M'-LuTaO4 (P2/c) | DFT (r2SCAN) | volume: 11.9 Å³ per atom [experiment: volume = 11.92 Å³/atom (diffraction)]
BiMoO4 (Pna21) | DFT (r2SCAN) | calculated band gap: 0.00 eV
Zn3BeTe4 (P-43m) | hybrid DFT (HSE06) | calculated least direct gap: 2.81 eV | calculated band gap with spin-orbit coupling: 2.47 eV
ZnMnSnO4 (P4122) | r2SCAN+U | formation energy: -1.91 eV per atom